tetragonal thallium monoselenide by optB86b-vdW => volume 28 Å³ per atom; vs measured: volume 28.02 Å³/atom (diffraction)
Cs$_{2}$CdSn$_{3}$Se$_{8}$ (No. 19) by HSE => volume 37 Å³ per atom; vs measured: volume 33.44 Å³/atom (293 K, diffraction)
Heusler LiPd$_{2}$Ge (No. 225) by SCAN => volume 13 Å³ per atom
rock salt uranium monoxide by MS2 => volume 14 Å³ per atom; vs measured: volume 14.89 Å³/atom (diffraction)